When BC2N (space group P2221, orthorhombic) is calculated with HSE06@PBE, the calculated smallest direct gap is 3.392 eV.

We ran PBE+D3(BJ) on a (110)-oriented film of GaSb (about 11 Å thick, with As for the outermost Sb) and found that its calculated smallest direct gap is 0.470 eV.

In the lab, bulk SiO2 (P42/mnm) shows an optical gap of 8.75 eV (single crystal, 290 K, optical absorption threshold). We ran LDA on the (001) surface of α-cristobalite SiO2 (space group P41212) (5.1 Å film) and found that its calculated smallest direct gap is 3.442 eV.

Experiment gives Ga0.8Al0.2As (alloy, F-43m) a band gap of 1.7 eV (film, host layers of quantum well solar cell). We ran HSE06@PBE on ordered Ga0.8Al0.2As (space group Cm, monoclinic) and found that its calculated smallest direct gap is 1.077 eV.

In the lab, bulk BeO (wurtzite, P63mc) shows a band gap of 10.6 eV. We ran PBE0@PBE on wurtzite BeO(11-20) (13.5 Å film) and found that its calculated smallest direct gap is 8.372 eV.

We ran r2SCAN on KAgBr2(10-10) (space group P-3m1, trigonal) (14.7 Å film) and found that its calculated smallest direct gap is 2.691 eV.

Measurements on W0.5Mo0.5Se2 (alloy, P63/mmc) find a smallest direct gap of 1.56 eV (optical absorption at room temperature). When ordered W0.5Mo0.5Se2 (space group Pmma, orthorhombic) is calculated with PBE, the calculated smallest direct gap is 1.053 eV.

We ran PBEsol on ordered Ga0.5Al0.5As0.5Sb0.5(11-20) (space group R3m, rhombohedral) (10.5 Å film) and found that its calculated smallest direct gap is 0.566 eV.